HSE06 hybrid DFT gives the terbium gallium oxide Tb3GaO6 in Cmc21 (remark: 4f levels left out) a calculated minimum direct energy gap of 5.48 eV and a calculated E_g (with SOC) of 5.32 eV.
r2SCAN+U predicts that layered LiFeO2 in R-3m has a calculated E_g of 1.84 eV.
r2SCAN meta-GGA predicts that the lithium actinium nitride LiAcN in P4/nmm has a net magnetization of 0.00 Bohr magnetons per atom.
r2SCAN+rVV10 predicts that LuCrB4 in Pbam has a mass density of 8.00 g/cm^3, a signed distance to the hull of all other phases (positive above) of -136 meV per atom, an energy of cohesion of 6.34 eV atom⁻¹ and a N(E_F) of 0.03 per eV per atom.
r2SCAN meta-GGA predicts that the (101) facet of Pt-Zn compound PtZn4 in I4/m has an E_vac − E_F of 4.22 eV.
the study of adsorption in BEEF-vdW (on RPBE's structures) predicts that the (012) facet of iron cobalt boride FeCo3B4 in Pm has a σ_BEEF-vdW(ΔE_ads(O)) of 0.22 eV.
r2SCAN meta-GGA gives the (10-12) facet of Eu-In compound EuIn2 in P63/mmc a γ_surf of 0.78 J/m^2.
r2SCAN meta-GGA predicts that SrAg2GeSe4 in I-4 has a net magnetization of 0.00 Bohr magnetons per atom.
the study of adsorption in HSE06+D4 (starting from r2SCAN's structures) predicts that the (001) surface of Nb4MoC4 in I4/m has a H* adsorption energy ΔE_ads (hybrid DFT, HSE06+D4) of -0.88 eV, a N* adsorption energy ΔE_ads (hybrid DFT, HSE06+D4) of -1.96 eV and a ΔE_H* − ΔE_N* at the HSE06-D4 level of 1.082 eV.
r2SCAN meta-GGA predicts that the (102) facet of ErB2C2 in P4/mbm has a γ_surf of 1.95 J/m^2.
r2SCAN+rVV10 gives the (3-2-12) facet of iridium sulfide Ir3S8 in R-3 a γ_surf of 1.10 J/m^2.
r2SCAN meta-GGA gives the (01-1) facet of magnesium disulfate in P-1 an ionisation energy of 8.78 eV.
Experiment gives Pd3P (Pnma) a volume of 14.35 Å³/atom (diffraction). r2SCAN meta-GGA predicts that the palladium phosphide Pd3P in Pnma has a V/N of 14.7 A^3/atom.
HSE06 hybrid DFT predicts that the gadolinium aluminum tantalum oxide Gd3AlTa12O36 in Cm has a calculated E_g (with SOC) of 4.94 eV.
r2SCAN meta-GGA gives the (10-14) facet of molybdenum nickel phosphide MoNiP2 in P63/mmc (spin-restricted) an E_vac − E_F of 4.97 eV.
DD-r2SCANH with spin-orbit coupling gives the zinc beryllium oxide ZnBeO2 in I-42d a calculated E_g of 6.04 eV.
r2SCAN meta-GGA gives the (112) facet of niobium cobalt boride NbCo2B4 in Immm a ΔE_F* (r2SCAN) of -0.975 eV.
r2SCAN meta-GGA gives the (001) facet of HgCu2SiSeS3 in Cm (remark: may be polar) a γ_surf of 0.86 J/m^2.
r2SCAN meta-GGA predicts that the (10-2) facet of KSbP2S6 in P21 has a γ_surf of 0.15 J/m^2.
HSE06 hybrid DFT gives the cesium palladium sulfide Cs2Pd3S4 in Fmmm a calculated E_g of 2.36 eV.
r2SCAN meta-GGA gives the bismuth cobalt oxide BiCo2O6 in P42/mnm a V/N of 10.4 A^3/atom.
r2SCAN meta-GGA predicts that the Hf-Ni-Al compound Hf2NiAl3 in P63/mmc has a V/N of 16.1 A^3/atom.
r2SCAN+rVV10 gives the potassium aluminum telluride KAlTe2 in I4/mcm a shear modulus of 16 GPa and a Young's modulus E of 39.2 GPa.
r2SCAN meta-GGA gives the Cr-Ni-Ga compound Cr4Ni15Ga in P4/mmm a shear modulus of 95 GPa and a Young's modulus E of 245 GPa.